DFT results

WReS2Se2 (P3m1) by PBE+D3(BJ) => volume 18.3 Å³ per atom
calcite-type indium orthoborate, -3% (10-10) biaxial strain by r²SCAN => hole mass (harmonic mean over directions) 1.398 m_e, energy relative to the unstrained cell 17.28 meV/atom, mean in-plane stress, positive in tension -8.650 GPa
Ga4Se3S (R3m), +0.8% biaxial strain in the (0001) plane by BLYP+D3(BJ) => volume 24.1 Å³ per atom
CuCd2Al (Pm) by MACE-MPA-0 (machine-learned potential) => shear modulus (Hill average) 16.78 GPa, Young's modulus (Hill average) 45.91 GPa, Poisson's ratio (Hill average) 0.368, longitudinal speed of sound in a polycrystal 3.377 km/s, transverse speed of sound in a polycrystal 1.544 km/s, elastic Debye temperature 195.6 K
hexagonal indium zinc sulfide (P6_3mc), uniaxial strain ε = -2% along [1-100] by PBE+D3(BJ) => calculated band gap 0.17 eV [experiment: unstrained ZnIn2S4 (hexagonal, P63mc): band gap = 2.5 eV (powder, 300 K, UV-Vis diffuse reflectance)]
aluminium sulphide (R-3) by B3LYP => calculated smallest direct gap 3.843 eV [experiment: Al2S3 (P61): band gap = 4.1 eV]
copper indium diselenide (C2/m) by GGA-PBEsol => density of states within about 0.2 eV of the Fermi level 0.442 states/eV per atom, mean Fermi velocity 4.477 10⁵ m/s
TlMn7O12 (Im-3) by r²SCAN => net magnetic moment 1.30 μB per atom
YGaAl2N4 (P-42m) by SevenNet-l3i5 (machine-learned potential) => shear modulus (Hill average) 52.79 GPa, Young's modulus (Hill average) 141.9 GPa, elastic constant C11 196.5 GPa, elastic constant C12 126.3 GPa, elastic constant C13 128.5 GPa, elastic constant C33 208.3 GPa
α-tantalum hemicarbide, (0001) in-plane biaxial strain of +2%, no out-of-plane cell relaxation by GGA-PBEsol => mean distance to the nearest neighbour 2.204 Å, shortest distance from Ta to its first shell of neighbours 2.204 Å, longest distance from Ta to its first shell of neighbours 2.204 Å
WSSe, sheet, +3% uniaxial strain in its plane, at right angles to a shortest lattice vector, other dimensions held by PBE0@PBE => electron affinity 3.27 eV
ErTaC2 (R-3m) by GGA-PBEsol => formation energy -0.53 eV per atom
ScYN2 (C2/m) by LDA => density 5.377 g/cm³, mean distance to the nearest neighbour 2.269 Å, lattice constant a 10.87 Å, lattice constant b 3.280 Å, lattice constant c 5.697 Å, β of the conventional cell 100.1 °
Mn2FeNiP2 (Pmc2_1) by GGA-PBE => volume 11.4 Å³ per atom
Al3PAs2 (P63mc) by PBE0@PBE => calculated smallest direct gap 3.300 eV
hafnium tetrachloride (P2/c), -1.5% (001) biaxial strain by LDA => volume 24.1 Å³ per atom [experiment: unstrained HfCl4 (P2/c): volume = 27.35 Å³/atom (diffraction)]
hafnium disulphide (Pa-3) by r2SCAN+rVV10 => volume 20.3 Å³ per atom
iron (Im-3m) by GGA-PBE => density of states within about 0.2 eV of the Fermi level 0.958 states/eV per atom, mean Fermi velocity 3.945 10⁵ m/s, spin polarisation near the Fermi level 47.57 %, largest spin moment on one atom 2.224 μB [experiment: ordered moment = 2.2 μB (for Fe, neutron scattering)]
Li3AuCl4 (I4/mmm) by r²SCAN => density of states within about 0.2 eV of the Fermi level 0.076 states/eV per atom
HfZr3O8 (Amm2), -0.75% (001) biaxial strain by GGA-PBE => mean electron effective mass 0.87 electron masses
Hf2PtNiGe2 (P-4m2), -1% (001) biaxial strain by GW (G₀W₀@PBE) => calculated band gap 0.67 eV
InGaAlAs3 (P3m1) by PBE+D3 => volume 25.2 Å³ per atom
Li6CoMnN4 (I222) by GGA-PBEsol (remark: doubtful) => lattice constant a 4.631 Å, lattice constant b 4.752 Å, lattice constant c 9.387 Å, density 3.401 g/cm³, mean distance to the nearest neighbour 1.959 Å, shortest distance from Li to its first shell of neighbours 2.013 Å
VNbS4, free-standing 2D crystal, +1% uniaxial strain along the shortest lattice vector by WC => density of states within about 0.2 eV of the Fermi level 0.564 states/eV per atom, spin polarisation near the Fermi level -30.24 %, largest spin moment on one atom 0.881 μB